Formula	Space group	System	lab value	Functional	Remark	Result
CrB-type ZrNi(001)	-	film 10.0 angstroms in thickness	-	PBE	-	DOS within ~0.2 eV of EF 0.899 states/eV per atom
HfTa2NbC4	C2/m	-	-	r2SCAN	-	average volume per atom 11 A^3/atom
PbSi2Ge2C5	R3m, #160	-	-	r2SCAN+rVV10	doubtful: it includes the strain energy of another functional's geometry	enthalpy of formation 0.4 eV atom⁻¹
ZrWC (zirconium tungsten carbide)	P3m1, #156	neutral Zr on the W site (Zr(W)), 27-atom supercell	-	r2SCAN	-	mean radial shift ⟨Δr⟩ of the defect's first neighbours (negative if inward) 0.069 Å; largest displacement of a host atom 0.069 Å
ordered InAs0.5P0.25Sb0.25	I-4, #82	-	-	PBE+D3(BJ)	doubtful	Hill shear modulus 23.82 GPa; VRH Young's modulus 62.05 GPa; polycrystalline Poisson's ratio ν (Hill average) 0.303; empirically predicted hardness HV 3.596 GPa; polycrystalline longitudinal elastic wave velocity vl 3.967 km s⁻¹; polycrystalline transverse sound velocity 2.110 km s⁻¹
Ta5NbC6 (tantalum niobium carbide)	Pmmm, #47	Mo substitutional on Ta (Mo(Ta)) (site 3 of 3), dopant: Mo, 20%	-	RPBE	-	DOS within ~0.4 eV of EF 0.381 states/eV per atom
ordered Zr0.5Ti0.5Si(010)	P2_1/m, #11	film 5.6 angstroms in thickness	-	PBE	-	E_vac − EF 3.9 eV
GeSeS	Cc, #9	-	-	GLLB-SC	doubtful	directionally averaged hole effective mass (harmonic mean) 2.170 mₑ
ordered CsK0.5Rb0.5S3	Cm, #8	-	-	PBEsol+D3	-	average electron effective mass 0.61 mₑ
ordered ZnS0.5Se0.5(11-20)	P3m1, #156	film 7.8 angstroms in thickness	-	r2SCAN+D3(BJ)	-	VBM depth below vacuum 6.3 eV
monoclinic HfO2	P21/c	neutral O interstitial, 24-atom cell, O-rich	-	PBE	doubtful: it includes the strain energy of another functional's geometry	formation energy 2.0 eV
CoTiO3	R-3	-	volume 10.27 Å³/atom (diffraction)	SevenNet-0 (machine-learned potential)	-	average volume per atom 11 A^3/atom
ordered Na0.5K0.5Cl	P4/mmm, #123	Te substitutional on Cl (Te(Cl)) (next to 2 K and 4 Na), 1/16 substitution	-	r2SCAN	-	total spin moment ms of the cell 0.998 μB; maximum spin magnetic moment on a single atom 0.475 μB
Al2Ga4P3As3	P1	-	-	GFN1-xTB (tight binding)	-	polycrystalline transverse sound velocity 2.819 km s⁻¹; ΘD (elastic) 330.7 K
Si4Ge3C	P-43m	Pb substituting for Ge, 1 in 12	-	LAK	-	DOS within ~0.4 eV of EF 0.059 states/eV per atom
GeTe	-	(11-20) film, ~13 Å thick, outermost Ge replaced by Sn	-	RPBE	-	EA 3.8 eV
ZrTaNb2N4 (zirconium tantalum niobium nitride)	P3m1, #156	(11-20) surface, film 4.5 angstroms in thickness	-	PET-MAD-S 1.6 (machine-learned potential)	-	specific surface energy 2.7 J/m²
CoFe	-	(010) film, about 10 Å thick ({110} on the underlying cubic axes), with Mn for the outermost Fe	-	PBEsol	-	average nearest-neighbor distance 2.389 Å; out-of-plane distance between the outermost atoms 8.308 Å; nearest-neighbour separation between a substitutional atom and the host film 2.423 Å
ordered Ta0.5Nb0.5SiC2	P3m1, #156	-	-	PW91	-	DOS within ~0.4 eV of EF 0.372 states/eV per atom
L11 PtAg	R-3m	(11-20) surface, 6.9 Å film	-	SevenNet-0 (machine-learned potential)	-	specific surface energy 1.5 J/m²
SnSi3CGe3	Pmm2	neutral Si-on-Sn antisite, 32-atom cell, from the pure elements	-	PET-OMat-S (machine-learned potential)	-	formation energy -0.5 eV
ordered Ge0.5Si0.5O2(001)	P-42_1m, #113	film 11.1 angstroms in thickness	-	PBEsol	-	VBM depth below vacuum 6.4 eV
ordered Mg0.75Zn0.25O	P2/m, #10	Ga substitutional on Zn (Ga(Zn)), 1/4 substitution	-	r2SCAN	-	unit-cell parameter a 5.196 Å; b 3.002 Å; c 9.962 Å; mean distance between the dopant and its 6 nearest neighbours 2.108 Å; atomic volume change ΔΩ/Ω0 1.692 %
wurtzite InSb(10-10)	-	film 4.0 angstroms in thickness	InSb (F-43m): ionisation energy 4.8 eV (sum of gap and electron affinity)	PBEsol	-	VBM depth below vacuum 4.9 eV